DFT results

monoclinic HfTiO4 in No. 8, niobium-for-titanium substitution (6-fold site), 25% Nb substitution by DFT (PBEsol) => theoretical maximum gap around the Fermi energy 3.183 eV, theoretical gap between the highest occupied and lowest unoccupied levels 0.080 eV [observed: HfTiO4 (orthorhombic, Pbcn): optical gap = 3.42 eV (nanostructure, nanocrystalline sputtered film, allowed indirect transition, optical transmission)]
tetragonal SrTiO3 in I4/mcm by HSEsol => theoretical maximum gap around the Fermi energy 3.411 eV, theoretical gap between the highest occupied and lowest unoccupied levels 3.411 eV [observed: band gap = 3.22 eV (perovskite, single crystal, 8 K, photoluminescence)]
rhombohedral ScInO3 in No. 155 by DFT-LDA => theoretical maximum gap around the Fermi energy 2.821 eV, theoretical gap between the highest occupied and lowest unoccupied levels 2.821 eV
tetragonal K2TaNbO6 in No. 123, neutral vacancy on the oxygen sublattice (next to 1 Nb and 1 Ta), cell size N_atoms = 30 by DFT (PBE) => theoretical maximum gap around the Fermi energy 1.836 eV, theoretical gap between the highest occupied and lowest unoccupied levels 0.000 eV [observed: undoped KTa0.5Nb0.5O3 (alloy): band gap = 3.6 eV]
Y2AlInN4 in R3m, neutral Y interstitial, 32-atom cell by SCAN => theoretical maximum gap around the Fermi energy 1.440 eV, theoretical gap between the highest occupied and lowest unoccupied levels 0.000 eV
orthorhombic BaPbZr2O6 in No. 38, neutral lead self-interstitial, cell size N_atoms = 30 by HSE06@PBE => theoretical maximum gap around the Fermi energy 1.361 eV, theoretical gap between the highest occupied and lowest unoccupied levels 0.682 eV
rhombohedral InGa2AlO6 in No. 146, neutral antisite gallium on the aluminum sublattice, cell size N_atoms = 40 by HSE06@PBE => theoretical maximum gap around the Fermi energy 4.241 eV, theoretical gap between the highest occupied and lowest unoccupied levels 4.241 eV
Cs4Au6S5 in P31m by HSE06@PBE => theoretical maximum gap around the Fermi energy 3.119 eV, theoretical gap between the highest occupied and lowest unoccupied levels 3.119 eV
Ge3Si3N8 in R-3m by PBE+D3(BJ) => theoretical maximum gap around the Fermi energy 1.664 eV, theoretical gap between the highest occupied and lowest unoccupied levels 1.664 eV
CdI2-type HfSe2, neutral vacancy on the selenium sublattice, cell size N_atoms = 27 by DFT (PBE) => theoretical maximum gap around the Fermi energy 0.758 eV, theoretical gap between the highest occupied and lowest unoccupied levels 0.000 eV [observed: undoped HfSe2 (P-3m1): band gap = 1.0 eV (295 K, scanning tunnelling spectroscopy)]
orthorhombic HfTi3O8 in No. 71 by HSE06+D3(BJ)-ATM => theoretical maximum gap around the Fermi energy 3.522 eV, theoretical gap between the highest occupied and lowest unoccupied levels 3.522 eV
trigonal CdZnS2 in No. 156, silver-for-cadmium substitution, 1/9 substitution by hybrid DFT (HSE06) => theoretical maximum gap around the Fermi energy 1.894 eV, theoretical gap between the highest occupied and lowest unoccupied levels 0.315 eV, maximum site-projected spin moment 0.150 Bohr magnetons
trigonal InAlN2 in No. 156, neutral antisite nitrogen on the aluminum sublattice, cell size N_atoms = 36 by PBE+D3 => theoretical maximum gap around the Fermi energy 0.635 eV, theoretical gap between the highest occupied and lowest unoccupied levels 0.635 eV [observed: Al0.5In0.5N (alloy, wurtzite, P63mc): optical gap = 2.56 eV (film, sputtered on sapphire, degenerate n-type 10^20-10^21 cm-3, Burstein-Moss shifted)]
HfZr2TiO8 in I-4, neutral Ti vacancy, 48-atom cell by r2SCANh => theoretical maximum gap around the Fermi energy 2.022 eV, theoretical gap between the highest occupied and lowest unoccupied levels 1.801 eV, total spin magnetic moment of the cell 4 Bohr magnetons, maximum site-projected spin moment 0.789 Bohr magnetons
paraelectric SbSI in Pnma, Mg substituting for Sb, 1 in 8 by r2SCAN+rVV10 => theoretical maximum gap around the Fermi energy 1.908 eV, theoretical gap between the highest occupied and lowest unoccupied levels 0.000 eV [observed: undoped SbSI (paraelectric, Pnma): optical gap = 1.95 eV (300 K, optical absorption edge)]
tetragonal Ti2Pt2GeSi in No. 115 by DFT (PBEsol) => theoretical maximum gap around the Fermi energy 0.873 eV, theoretical gap between the highest occupied and lowest unoccupied levels 0.873 eV
hexagonal HCdOCl in No. 186, phosphorus-for-oxygen substitution, 1/8 substitution by hybrid DFT (HSE06) => theoretical maximum gap around the Fermi energy 2.169 eV, theoretical gap between the highest occupied and lowest unoccupied levels 0.000 eV, total spin magnetic moment of the cell 1 Bohr magnetons, maximum site-projected spin moment 0.333 Bohr magnetons
hexagonal MoSSe in No. 187, +2% biaxial strain in the (0001) plane by r2SCAN+rVV10 => theoretical maximum gap around the Fermi energy 0.478 eV, theoretical gap between the highest occupied and lowest unoccupied levels 0.478 eV [observed: MoSSe (P3m1): optical gap = 1.78 eV (film, 1 layer, 0 K, photoluminescence of the neutral exciton)]
zinc-blende GaP in F-43m, Si substituting for Ga, 1 in 16 by DFT (PBE) => theoretical maximum gap around the Fermi energy 1.440 eV, theoretical gap between the highest occupied and lowest unoccupied levels 0.000 eV [observed: undoped GaP (F-43m): band gap = 2.24 eV (300 K)]
orthorhombic Hf3TiO8 in No. 21, neutral vacancy on the oxygen sublattice (site 2 of 3), cell size N_atoms = 36 by optB86b-vdW => theoretical maximum gap around the Fermi energy 2.574 eV, theoretical gap between the highest occupied and lowest unoccupied levels 0.292 eV
Mo2S3Se in Pmn21, neutral S-on-Se antisite, 24-atom cell by PBE+D3(BJ) => theoretical maximum gap around the Fermi energy 0.768 eV, theoretical gap between the highest occupied and lowest unoccupied levels 0.768 eV [observed: Mo2S3Se (alloy, P63/mmc): optical gap = 1.79 eV (1 layer, photoluminescence)]
monoclinic Ta2O5 in No. 12, nitrogen-for-oxygen substitution (site 1 of 3), 5% N substitution by DFT (PBEsol) => theoretical maximum gap around the Fermi energy 1.981 eV, theoretical gap between the highest occupied and lowest unoccupied levels 0.259 eV [observed: undoped Ta2O5 (phase not stated): band gap = 4.1 eV (approximate value)]
alpha-Si3N4, carbon-for-nitrogen substitution (site 2 of 4), 1/16 substitution by hybrid DFT (HSE06) => theoretical maximum gap around the Fermi energy 3.790 eV, theoretical gap between the highest occupied and lowest unoccupied levels 0.000 eV [observed: undoped Si3N4 (P31c): optical gap = 5.6 eV (powder, diffuse reflectance edge)]
hexagonal HgZnS2 in No. 186, bromine-for-sulfur substitution (next to 1 Hg and 3 Zn), 1/16 substitution by DFT (r2SCAN) => theoretical maximum gap around the Fermi energy 0.694 eV, theoretical gap between the highest occupied and lowest unoccupied levels 0.000 eV
GaAl3O6 in R3, neutral Al vacancy (site 1 of 3), 40-atom cell by DFT (PBEsol) => theoretical maximum gap around the Fermi energy 4.418 eV, theoretical gap between the highest occupied and lowest unoccupied levels 0.000 eV [observed: GaAl3O6 (alloy, R-3c): band gap = 7.88 eV (film, XPS energy-loss onset)]
trigonal SnPtS2Se2 in No. 156, neutral antisite platinum on the sulfur sublattice (next to 3 Sn), cell size N_atoms = 24 by rev-vdW-DF2 => theoretical maximum gap around the Fermi energy 0.681 eV, theoretical gap between the highest occupied and lowest unoccupied levels 0.681 eV
trigonal Sc2Ge2S5 in No. 164 by HSEsol => theoretical maximum gap around the Fermi energy 1.331 eV, theoretical gap between the highest occupied and lowest unoccupied levels 1.331 eV
wurtzite CdS, neutral vacancy on the cadmium sublattice, cell size N_atoms = 36 by r2SCAN0 => theoretical maximum gap around the Fermi energy 1.917 eV, theoretical gap between the highest occupied and lowest unoccupied levels 1.020 eV, total spin magnetic moment of the cell 2 Bohr magnetons, maximum site-projected spin moment 0.309 Bohr magnetons [observed: undoped CdS (wurtzite, P63mc): band gap = 2.42 eV (at Γ)]
SnGeSi4N8 in Pm, neutral Ge-on-Si antisite (site 3 of 4), 28-atom cell by HSE06@PBE => theoretical maximum gap around the Fermi energy 4.149 eV, theoretical gap between the highest occupied and lowest unoccupied levels 4.149 eV
MgMn3Te4 in P-4m2 by B3LYP => theoretical maximum gap around the Fermi energy 3.075 eV, theoretical gap between the highest occupied and lowest unoccupied levels 3.075 eV, maximum site-projected spin moment 4.285 Bohr magnetons
GeSiO4 in Pmmm, neutral Ge-on-Si antisite (site 1 of 2), 36-atom cell by DFT (PBEsol) => theoretical maximum gap around the Fermi energy 2.909 eV, theoretical gap between the highest occupied and lowest unoccupied levels 2.909 eV
trigonal SnPtS4 in No. 164 by PBE0 => theoretical maximum gap around the Fermi energy 2.284 eV, theoretical gap between the highest occupied and lowest unoccupied levels 2.284 eV